- PrAuPb in P63/mmc: DFT-PBE ρ_calc 11.28 g cm⁻³, mean nearest-neighbour distance 3.043 angstrom, lattice constant a 4.937 angstrom, unit cell dimension c 7.603 angstrom, mean Pb-site bond distance (CN = 3) 2.851 angstrom [experiment: a = 4.785, c = 7.681 Å (CaIn2 type, X-ray powder diffraction)]
- orthorhombic SrZrO3 in Pnma: rev-vdW-DF2 volume 14.1 Å3/atom [experiment: volume = 13.79 Å³/atom (diffraction)]
- YSc3AlInP6 in Pmm2: DFT-PBEsol ρ_calc 4.005 g cm⁻³, mean nearest-neighbour distance 2.631 angstrom, lattice constant a 3.774 angstrom, b lattice parameter 5.377 angstrom, unit cell dimension c 11.27 angstrom, mean P-site bond distance (CN = 6) 2.672 angstrom
- tetragonal InAlSb2 in P-4m2, +1.6% uniaxial strain along [001]: GW (G₀W₀@LDA) calculated band-gap energy 0.98 eV
- hexagonal W2MoSnS8 in P-6m2: GFN1-xTB (tight binding) (remark: doubtful: it relaxed to a cell whose proportions differ from the given one's by over 8%) volume 17.1 Å3/atom
- monoclinic Al4PAs3 in Cm: DFT-PBEsol min. optical phonon freq. at Γ (imag. as negative) 70.55 cm^-1, direction-averaged optical dielectric constant 9.244, long-wavelength index of refraction (isotropic average) 3.040
- monoclinic InGa3Sb3As in Cm: DFT-PBEsol mean Sb-site bond distance (CN = 4) 2.682 angstrom
- monoclinic GeSi2 in C2/m: MACE-MPA-0 (machine-learned potential) volume 21.3 Å3/atom
- MoS2, nanosheet: DFT-PBEsol mean nearest-neighbour distance 2.390 angstrom, thickness d from the bottommost to the topmost atom 3.116 angstrom, lattice constant a 3.138 angstrom, mean Mo-site bond distance (CN = 6) 2.390 angstrom
- rock-salt CsH in Fm-3m: rSCAN volume 32.3 Å3/atom [experiment: volume = 32.40 Å³/atom (diffraction)]
- zuktamrurite (FeP2), +4.5% biaxial strain in the (001) plane: DFT-PBE (remark: doubtful: the gap is so narrow that the bands may be inverted) average electron effective mass 1.03 m_e
- monoclinic PbCd5S2Se4 in Cm, +1.5% uniaxial strain along [010]: DFT (r2SCAN) E_strained − E_unstrained 0.707 meV atom⁻¹, axial stress under uniaxial loading (tensile positive) 0.575 GPa
- trigonal AuIn2Sb2 in P-3m1, at 0.5 GPa: DFT-PBE (remark: doubtful: the cell's symmetry or starting geometry may have kept it from a lower structure) lattice constant a 3.398 angstrom, unit cell dimension c 25.50 angstrom
- rock-salt KBr in Fm-3m: DFT-PBE average electron effective mass 0.39 m_e [experiment: electron mass = 0.7 m_e (polaron mass, low temperature, cyclotron resonance)]
- PtAgCuAl in Pmmm, +3.6% uniaxial strain along [001]: PET-OMat-S (machine-learned potential) E_strained − E_unstrained 6.062 meV atom⁻¹, axial stress under uniaxial loading (tensile positive) 3.545 GPa
- trigonal Sr2ZrSnS6 in P-3m1: MACE-MPA-0 (machine-learned potential) (remark: without LO-TO splitting) highest optical phonon frequency at Γ 353 cm^-1